Calculated properties

- NiMnSb [F-43m], in the MnPtSb lattice: DFT-PBE net moment 1.4 μB/atom; vs expt.: unstrained NiMnSb (C1b, F-43m): saturation moment per atom 1.3 μB
- BiSbSe3 [Cc]: DFT-PBEsol mean distance from the Se site to its first shell of neighbours 2.823 Å
- Ni9PtFeMn [P4mm], (110) plane strained biaxially by -2.4%: DFT-PBE net moment 1.0 μB/atom
- AlGaIn4N6 [Cm], +2% strain along the [001] axis, no transverse cell relaxation: PET-OMAD-S (machine-learned potential) energy relative to the unstrained cell 4.035 meV/atom, uniaxial stress, positive in tension 4.569 GPa
- AlInO3 [R32], (11-20) plane strained biaxially by -0.75%: PBE+D3(BJ) mean electron mass 0.25 m_e
- nevskite (BiSe) [P-3m1], -2.4% biaxial strain in the (0001) plane, other dimensions held: PBE+D3(BJ) mean distance to the nearest neighbour 2.904 Å, shortest distance from Bi to its first shell of neighbours 2.841 Å, longest distance from Bi to its first shell of neighbours 3.317 Å
- InAg2Mg [Fm-3m]: PET-OMat-S (machine-learned potential) (remark: without LO-TO splitting) top optical phonon 187 cm-1
- A15 Mo3Ge [Pm-3n]: PET-OMat-S (machine-learned potential) volume 15 Å³/atom
- HfLa2N2S2 [P-6m2]: DFT-HSE06 calculated band gap 0.9 eV
- AlGa2InSb4 [Pmm2], under 4 GPa pressure: DFT-r2SCAN (remark: without LO-TO splitting) top optical phonon 348 cm-1
- Ga3PAs2 [Cm], under uniaxial strain of -1% in the [010] direction: MACE-MPA-0 (machine-learned potential) lowest optical phonon at the zone centre (negative if imaginary) 69.67 cm⁻¹
- SbAsN2, nanosheet: HSE06@PBE electron affinity 2.7 eV
- CaBa2TeO6 [Fm-3m], under 12 GPa pressure: PBE0@PBE calculated smallest direct gap 6.666 eV
- Rb2FBr [P4/mbm], +1% uniaxial strain along [100], other dimensions held: DFT-r2SCAN calculated band gap 4.3 eV
- InPd2Sr2 [C2/c], under uniaxial strain of -0.8% in the [001] direction: DFT-r2SCAN density of states within about 0.2 eV of the Fermi level 0.369 states/eV per atom
- PbSi4 [I-4m2]: MACE-MPA-0 (machine-learned potential) volume 24 Å³/atom
- PbGe7 [Pmm2]: PET-MAD-S 1.6 (machine-learned potential) bulk modulus 55 GPa
- Cd4CoO5 [C2/m]: PBE+U largest spin moment on one atom 2.720 μB
- tin antimonide (SnSb) [P4/mmm]: DFT-PBE density of states within about 0.2 eV of the Fermi level 0.569 states/eV per atom
- nickel (Ni), without spin polarization: DFT-PBE (remark: doubtful: the average over energy may be far from the value at the Fermi level itself, and can even change the other way) density of states within about 0.4 eV of the Fermi level 2.180 states/eV per atom
- AlNbO4 [P2/c]: PW91 (remark: doubtful) hole mass (harmonic mean over directions) 2.285 m_e
- β-indium monoselenide: PET-OMAD-S+D3(BJ) (machine-learned potential) elastic constant C44 7.37 GPa, Poisson's ratio (Hill average) 0.321
- BaMn3Sn4O12 [Im-3]: PBE+U energy of formation -2.2 eV/atom
- Ba2In2O5 [Ima2]: DFT-PBEsol volume 17 Å³/atom; vs expt.: volume 16.97 Å³/atom (diffraction)
- α-cristobalite silica, under 1.5 GPa pressure: non-SCC DFTB (tight binding) volume 12 Å³/atom; vs expt.: SiO2 (P41212) at ambient pressure: volume 14.36 Å³/atom (301 K, diffraction)
- SrPb2Zr2Nb2O12 [R-3m], on the lattice of Ba2SrZr2Nb2O12: LAK calculated band gap 2.8 eV
- Hf6CN5 [P-3m1]: PET-MAD-S 1.6 (machine-learned potential) elastic constant C44 179.6 GPa, Poisson's ratio (Hill average) 0.242, longitudinal speed of sound in a polycrystal 5.523 km/s, transverse speed of sound in a polycrystal 3.221 km/s, elastic Debye temperature 467.4 K
- Ti3ScN4 [Pm-3m], in the ScIn3N4 lattice: PET-OMAD-S (machine-learned potential) shear modulus (Hill average) 88.71 GPa, Young's modulus (Hill average) 203.2 GPa, elastic constant C11 158.9 GPa, elastic constant C12 63.90 GPa, elastic constant C44 134.6 GPa, Poisson's ratio (Hill average) 0.145
- In2GaAlN4 [P3m1], P3m1 order with 10% unlike pairs: GFN1-xTB (tight binding) volume 15 Å³/atom
- CoCdBr4, nanosheet, under an in-plane biaxial strain of -1%: DFT-PBE net moment 0.5 μB/atom
- ZnAgLa2Sb4 [P-4m2], (001) plane strained biaxially by -1%: PET-OMAD-S (machine-learned potential) energy relative to the unstrained cell 1.465 meV/atom, mean in-plane stress, positive in tension -0.958 GPa
- ZnCd3S4 [P3m1], (0001) plane strained biaxially by -1.2%: DFT (LDA) hole mass (harmonic mean over directions) 0.338 m_e, energy relative to the unstrained cell 2.466 meV/atom, mean in-plane stress, positive in tension -1.339 GPa